We ran GGA-PBEsol on Li5CuO4 (space group P-1, triclinic) and found that its lowest optical phonon at the zone centre (negative if imaginary) is 164.7 cm⁻¹.
Experiment gives GaP (P63mc) a = 3.842, c = 6.335 Å (nanostructure, synchrotron X-ray diffraction). We ran r²SCAN on wurtzite GaP (space group P63mc, hexagonal) and found that its lattice constant a is 3.842 Å and its lattice constant c is 6.332 Å.
We ran r²SCAN on V5Ru (space group Cmmm) (remark: doubtful: two programs disagree under PBEsol) and found that its reflectance at 589 nm is 61.33 %, its refractive index at 589 nm is 3.684, its extinction coefficient at 589 nm is 4.021, its refractive index at 193 nm is 0.838 and its extinction coefficient at 193 nm is 2.551.
When a neutral Ra vacancy in RaIn2P2 (space group P63/mmc) (30-atom cell) is calculated with GGA-PBEsol (remark: doubtful: the cell isn't fully relaxed), the net spin moment of the cell is 0.031 μB and the largest spin moment on one atom is 0.001 μB.
We ran HSE on a substitutional In impurity at the Ti site in Ti4O5 (space group I4/m, tetragonal) (1 out of 16) and found that its density of states within about 0.4 eV of the Fermi level is 0.203 states/eV per atom.
We ran r²SCAN on neutral B on the N site in SrRh2B2N (space group I4/mmm, tetragonal) (30-atom supercell) and found that its density of states within about 0.4 eV of the Fermi level is 0.300 states/eV per atom.
When AuCoS2 (space group R-3m, rhombohedral) is calculated with GGA-PBEsol, the volume is 16.3 Å³/atom.
We ran B3LYP on a neutral S-on-Se antisite (site 2 of 3) in Hf3ZrS5Se3 (space group P3m1) (36-atom cell) and found that its calculated widest gap near the Fermi level is 1.237 eV and its calculated gap between filled and empty levels is 1.237 eV.
We ran r²SCAN on a substitutional Al impurity at the Hg site in HgZn2SSe2 (space group P3m1, trigonal) (1 out of 4) and found that its lattice constant a is 4.015 Å, its lattice constant c is 10.09 Å, its mean distance from the doped site to its 4 nearest neighbours is 2.410 Å and its change in volume per atom is -0.891 %.
When Ta2RuCoSi2 (space group R-3m, rhombohedral) is calculated with r²SCAN, the density of states within about 0.2 eV of the Fermi level is 0.804 states/eV per atom.
We ran TASK on wolframite-type ScTaO4(1 1 0) (space group P2/c, monoclinic) (7.3-Å-thick slab) and found that its ionization energy is 6.91 eV.
When the (110) surface of NiCuAl2 (space group Fm-3m) (8.2 Å film) is calculated with GGA-PBEsol, the work function is 4.75 eV.